In the lab, Cs2PtCl6 (Fm-3m) shows an optical gap of 2.16 eV (powder). According to DFT-r2SCAN, cubic Cs2PtCl6 (Fm-3m) has a computed minimum vertical band gap of 2.293 eV.

According to DFT-PBEsol, CuAu-ordered GaAlN2 ((110) in-plane biaxial strain of -1.5%) has a computed minimum vertical band gap of 2.741 eV.

According to DFT-PBEsol, monoclinic GaAlSb2 (Cm) has a computed minimum vertical band gap of 0.352 eV.

Measurements on GaAs (cubic, F-43m) find a band gap of 1.42 eV (direct). According to GW (G0W0@PBE), rhombohedral GaAs (R-3m) has a computed minimum vertical band gap of 1.296 eV.

According to HSE06@PBE, CdPbO2 (P21/m) has a computed minimum vertical band gap of 1.676 eV.

Measurements on unstrained HgTe (zincblende, F-43m) find a band gap of 0.0 eV (298 K, zero-gap, direct). At the PBE0 level, wurtzite HgTe (P6_3mc) (using the CdTe cell parameters) (remark: doubtful: the k-mesh, or the interpolation on it, may be too coarse) shows a computed minimum vertical band gap of 0.615 eV.

According to HSE06@PBE, triclinic Be4I5Br3 (P1) (under an applied pressure of 1 GPa) has a computed minimum vertical band gap of 5.040 eV.

According to DFT-PBE, tetragonal RbPbBr2I (P4/mmm) has a computed minimum vertical band gap of 1.488 eV.

According to DFT-PBEsol, tetragonal PbZrO3 (I4/mcm) has a computed minimum vertical band gap of 2.185 eV.

According to DFT-PBEsol, hexagonal Ga3PAs2 (P6_3mc) (+1.6% biaxial strain in (10-10), no Poisson relaxation) has a computed minimum vertical band gap of 0.459 eV.

At the PBE0@PBE level, rhombohedral CdPbSSe (R3m) (+1.5% biaxial strain in (11-20), no Poisson relaxation) shows a computed minimum vertical band gap of 1.931 eV.

According to DFT (LDA), orthorhombic AlB2N3 (Fmm2) (under an applied pressure of 3 GPa) has a computed minimum vertical band gap of 3.314 eV.

At the LAK level, orthorhombic MgH2 (Imma) (initial space group C2/m) shows a computed minimum vertical band gap of 3.131 eV.

According to DFT-PBE, trigonal RbAu3Se2 (P-3m1) has a computed minimum vertical band gap of 2.010 eV.

According to HSE03, monoclinic Sc3GaAlN5 (Cm) has a computed minimum vertical band gap of 2.362 eV.

At the GFN1-xTB (tight binding) level, AlB3N3P (Imm2) (at 6 GPa) shows a computed minimum vertical band gap of 1.954 eV.

At the LAK level, orthorhombic In5Al2PAs6 (Imm2) ((001) in-plane biaxial strain of -0.5%) shows a computed minimum vertical band gap of 1.249 eV.

According to DFT-PBE, Cs2Ge2Cl3I3 (P-4m2) has a computed minimum vertical band gap of 0.411 eV.

According to DFT-PBEsol, orthorhombic MgZr2O5 (Cmcm) has a computed minimum vertical band gap of 4.370 eV.

According to DFT-PBEsol, rhombohedral Ca4PdO6 (R-3c) has a computed minimum vertical band gap of 1.757 eV.

According to HSE06@PBE, cubic Ba2BiSbO6 has a computed minimum vertical band gap of 4.003 eV.

According to DFT-HSE06, Pb3Ta2O8 (C2) has a computed minimum vertical band gap of 4.315 eV.

At the DFT-PBEsol level, rhombohedral Y2In2AlN5 (R-3m) shows a computed minimum vertical band gap of 1.620 eV.

According to rSCAN, trigonal YSc2N3 (P-3m1) has a computed minimum vertical band gap of 1.111 eV.